DFT results

At the r2SCAN meta-GGA level, Mo1 Si2 Ti2 (P4/mbm, no. 127) shows a modulus of rigidity of 116 GPa and a Young's modulus (Y) of 288 GPa.
According to DFT (PBEsol), Ga1 Rh3 Ti2 (C2/m, no. 12) has a ρ_calc of 9.33 g/cm³ and a D(E_F) of 0.59 per eV per atom.
According to a calculation of Ce³⁺'s light (PBEsol ΔSCF and a learned potential's force constants), π-YBO3 has a Ce³⁺ emission bandwidth at 300 K (each of the two bands) of 171 meV.
At the r2SCAN meta-GGA level, B12 Ba3 Li2 Se3 (P-4m2, no. 115) shows a formation energy per atom of -0.8 eV per atom.